tetragonal LiNbO3 (P4/mbm, No. 127) / GGA-PBE (remark: doubtful: it includes the strain energy of another functional's geometry) / heat of formation: -2.44 eV atom⁻¹; vs lab value: LiNbO3 (rhombohedral, R3c): formation enthalpy = -1342 kJ/mol, or -2.782 eV/atom (powder, 298 K, oxide melt solution calorimetry with thermochemical cycle)
SnGe3Si8 (P3m1) / SevenNet-l3i5 (machine-learned potential) / Hill-averaged shear modulus G_H: 38.59 GPa / E_VRH: 98.73 GPa / C11: 130.0 GPa / C12: 50.09 GPa / C13: 43.72 GPa / C33: 135.3 GPa
cubic RbCdCl3 / r2SCAN+rVV10 / theoretical E_g: 2.53 eV
hexagonal Mo3TlTe3 (P6_3/m, No. 176), +1.5% uniaxial strain parallel to [11-20] / PET-OMat-S (machine-learned potential) / atomic volume: 27.2 Å³ per atom; vs lab value: unstrained Mo3TlTe3 (P63/m): volume = 25.20 Å³/atom (diffraction)
cubic LiPd2Sb (Fm-3m, No. 225) / r²SCAN / near-Fermi-level density of states (DOS, window half-width ≈ 0.2 eV): 0.384 states/eV per atom / mean Fermi speed: 8.526 10⁵ m/s / Hill-averaged shear modulus G_H: 30.42 GPa / E_VRH: 83.78 GPa / C11: 129.2 GPa / C12: 105.5 GPa
GePSe3 (C2/m) / rev-vdW-DF2 / heat of formation: -0.13 eV atom⁻¹
zinc-blende InP, -4.5% biaxial strain in (001), no Poisson relaxation / Vashishta (force field) (remark: without LO-TO splitting) / top zone-centre optical mode: 399 1/cm; vs lab value: unstrained InP (zinc blende (B3), F-43m): highest zone-centre phonon = 306.9 cm⁻¹ (confocal micro-Raman)
orthorhombic NbVO5 (Pnma, No. 62), +3.6% biaxial strain in (001), no Poisson relaxation / MACE-MPA-0+D3(BJ) (machine-learned potential) / E_strained − E_unstrained: 32.77 meV per atom / mean biaxial stress (tension positive): 8.085 GPa
monoclinic MgHg3Ge2Se8 (C2, No. 5) / PET-OMAD-S+D3(BJ) (machine-learned potential) / heat of formation: -0.34 eV atom⁻¹
rhombohedral La2YAlO6 (R-3, No. 148) / SevenNet-l3i5 (machine-learned potential) / Hill-averaged shear modulus G_H: 52.41 GPa / E_VRH: 140.0 GPa / C11: 248.3 GPa / C12: 109.1 GPa / C13: 84.10 GPa / C33: 229.2 GPa
tetragonal HfVN2 (P4/mmm, No. 123), ferromagnetic configuration / LAK (remark: doubtful) / atomic volume: 10.9 Å³ per atom
trigonal Ba2SrTi3O9 (P3m1, No. 156) / HSEsol / theoretical E_g (direct): 4.079 eV
orthorhombic LaAlO3 (Imma, No. 74), biaxially strained by +1.2% in the (001) plane / r²SCAN / theoretical E_g (direct): 4.327 eV; vs lab value: unstrained LaAlO3 (R-3c): band gap = 5.6 eV (single crystal, optical measurement)
tetragonal Ti2Ru4RhAl3 (P4mm, No. 99), biaxially strained by -2.25% in the (110) plane / GGA-PBEsol / out-of-plane strain ε_⊥ for the (110) orientation: 1.677 %
tetragonal WNi (P4/mmm, No. 123), +1.6% biaxial strain in (001), no Poisson relaxation / r²SCAN / min. optical phonon freq. at Γ (imag. as negative): 161.1 1/cm
WS2, isolated sheet, at the lattice parameters of WSe2 / r²SCAN / electron affinity χ: 4.74 eV
orthorhombic Pb3ZrTi2O9 (Pmm2, No. 25), biaxially strained by +3% in the (100) plane / optB88-vdW / theoretical E_g: 1.97 eV
orthorhombic TiNiSi (Pnma), -2% biaxial strain in the (001) plane / PET-OMAD-S (machine-learned potential) / atomic volume: 12.5 Å³ per atom; vs lab value: unstrained TiNiSi (Pnma): volume = 13.19 Å³/atom (diffraction)
trigonal Co5Pd (P-3m1, No. 164), -2.4% uniaxial strain parallel to [1-100] / MACE-MPA-0 (machine-learned potential) / E_strained − E_unstrained: 4.899 meV per atom / uniaxial stress σ (positive in tension): -5.435 GPa
Sb4S3Se3, isolated sheet / GGA-PBE / ⟨d_NN⟩: 2.745 angstrom / out-of-plane distance between the outermost atoms: 7.004 angstrom / a-axis lattice constant: 3.990 angstrom / cell length b: 6.902 angstrom / average nearest-neighbor distance at the 6-coordinate Sb site: 2.855 angstrom
tetragonal Sn2CS2 (I4/mmm, No. 139) / r²SCAN / near-Fermi-level density of states (DOS, window half-width ≈ 0.2 eV): 0.260 states/eV per atom
HfNBr, sheet / GGA-PBEsol / VBM depth below vacuum: 6.18 eV
orthorhombic CuInSSe (Pmm2, No. 25), -2.25% uniaxial strain parallel to [100] / MACE-MPA-0 (machine-learned potential) / min. optical phonon freq. at Γ (imag. as negative): 55.15 1/cm
Ag2S (Fm-3m) / r²SCAN / heat of formation: -0.07 eV atom⁻¹; vs lab value: Ag2S (P21/c): formation enthalpy = -7.6 kcal/mol, or -0.11 eV/atom (298 K)